- (110)-oriented Ru surface [Fm-3m, no. 225], 9.3 Å film: DFT-PBE computed VBM–CBM gap 0.00 eV; vs experimental value: bulk Ru (P63/mmc): band gap 0 eV (a metal, no gap)
- ZrCl<sub>3</sub> [P6<sub>3</sub>/mcm, no. 193], tantalum substituting for zirconium (Ta<sub>Zr</sub>), 1 in 6: SevenNet-0 (machine-learned potential) (remark: doubtful: it includes the strain energy of another functional's geometry) ΔE<sub>sub</sub> 2.18 eV